According to r2SCAN+rVV10, Cs3RbTe3S3 (P1) has a volume per atom of 37 Å³ per atom. At the r2SCAN+D4 level, rhombohedral Ge3Si2As (R-3m) shows a volume per atom of 22 Å³ per atom. According to DFT (r2SCAN), orthorhombic Ni5Si3 (Pbam) has a volume per atom of 11 Å³ per atom. At the DFT (r2SCAN) level, orthorhombic HfTaWGe (Cmcm) shows a volume per atom of 18 Å³ per atom. According to r2SCAN+rVV10, orthorhombic MgBe7Te8 (Cmc21) has a volume per atom of 24 Å³ per atom. According to r2SCAN+U, Bi2Ti2O7 (P41212) has a volume per atom of 13 Å³ per atom. According to DFT (r2SCAN), cubic ordered LiMg0.5Hg0.5 (Fm-3m) has a volume per atom of 18 Å³ per atom. At the DFT (r2SCAN) level, Ta2NbN3 (P-62m) shows a volume per atom of 11 Å³ per atom. At the DFT (r2SCAN) level, cubic GdRu2Sb (Fm-3m) shows a volume per atom of 18 Å³ per atom. At the r2SCAN+rVV10 level, hexagonal HfRhBi (P63mc) shows a volume per atom of 21 Å³ per atom. According to DFT (r2SCAN), hexagonal CaSiTeO6 (P-6c2) has a volume per atom of 12 Å³ per atom. According to rev-vdW-DF2, AlGeSe3 (R-3) has a volume per atom of 23 Å³ per atom. According to vdW-DF3-opt2, orthorhombic Rb4Pd2PoSe2S (Pmm2) has a volume per atom of 30 Å³ per atom. According to DFT (r2SCAN), RuNbO5 (P-1) has a volume per atom of 11 Å³ per atom. According to DFT (r2SCAN), trigonal CaSc4B4ON2 (P3m1) has a volume per atom of 11 Å³ per atom. According to r2SCAN+rVV10, orthorhombic Cs6TaVTe8 (Pmn21) has a volume per atom of 45 Å³ per atom. According to r2SCAN+rVV10, tetragonal MgAl38SiSb40 (P-42m) has a volume per atom of 29 Å³ per atom. According to hybrid DFT (HSE06), CuB3P2S2 (P-4m2) has a volume per atom of 13 Å³ per atom. At the r2SCANh level, rhombohedral CaHg3Ti4O12 (R3) shows a volume per atom of 11 Å³ per atom. At the DFT (r2SCAN) level, cubic La4PdTe4 (P-43m) (treated as non-magnetic) shows a volume per atom of 32 Å³ per atom. At the r2SCAN+rVV10 level, cubic Li2IrSb (F-43m) shows a volume per atom of 15 Å³ per atom. According to DFT (r2SCAN), cubic VCoSi (F-43m) has a volume per atom of 13 Å³ per atom. In the lab, VCoSi (Pnma) shows a volume of 12.23 Å³/atom (293 K, diffraction). According to vdW-DF3-opt2, orthorhombic CsCaInS3 (Cmcm) has a volume per atom of 29 Å³ per atom. At the DFT (r2SCAN) level, cubic magnesium iodate (Pa-3) shows a volume per atom of 17 Å³ per atom. At the DFT (r2SCAN) level, rhombohedral Ru2B3 (R-3m) shows a volume per atom of 9 Å³ per atom. As measured, Ru2B3 (P63/mmc) has a volume of 9.36 Å³/atom (diffraction). At the DFT (r2SCAN) level, tetragonal PtCu3Be4 (I4/mmm) shows a volume per atom of 10 Å³ per atom. According to r2SCAN+rVV10, RbBaTiNbO6 (P4mm) has a volume per atom of 13 Å³ per atom. According to r2SCAN+U, triclinic NiVSi2O7 (P1) has a volume per atom of 11 Å³ per atom. At the HSEsol level, cubic Sc3Au3Sb4 (I-43d) shows a volume per atom of 22 Å³ per atom. According to r2SCAN+rVV10, monoclinic Tb3HfS6 (P21/m) has a volume per atom of 20 Å³ per atom. According to DFT (r2SCAN), monoclinic Sn23O44 (P2/m) has a volume per atom of 13 Å³ per atom. At the r2SCAN+rVV10 level, Ba3Bi4O12 (Im-3m) shows a volume per atom of 16 Å³ per atom.